## MgGa₂Te₄ (Ama2, No. 40)
MACE-MPA-0 (machine-learned potential) results
volume per atom: 34 Å³ per atom

## PdCu₅ (P6̄2m, No. 189)
r2SCAN meta-GGA results
volume per atom: 12 Å³ per atom

## Ag₂NiSn (P4/nmm, No. 129)
HSE12 results
remark: doubtful: it relaxed to a cell whose proportions differ from the given one's by over 8%
volume per atom: 17 Å³ per atom

## BaPb₂Te₃ (P3̄m1, No. 164)
HSE06 hybrid DFT results
volume per atom: 37 Å³ per atom

## lead(II) telluride (P6₃/mmc, No. 194), [0001] axis strained uniaxially by +1%
DFT-LDA results
volume per atom: 34 Å³ per atom
experimental value: unstrained PbTe (Fm-3m): volume = 33.60 Å³/atom (diffraction)

## B20 MnSi (P213), +1% uniaxial strain along [001]
DFT (PBEsol) results
volume per atom: 11 Å³ per atom
experimental value: unstrained MnSi (P213): volume = 11.82 Å³/atom (diffraction)

## NaInAsH (P63mc)
PET-MAD-S 1.6 (machine-learned potential) results
volume per atom: 21 Å³ per atom

## Sb (Im-3m), at 1 GPa
r²SCAN+SOC results
volume per atom: 26 Å³ per atom
experimental value: Sb (R-3m) at ambient pressure: volume = 29.99 Å³/atom (78 K, diffraction)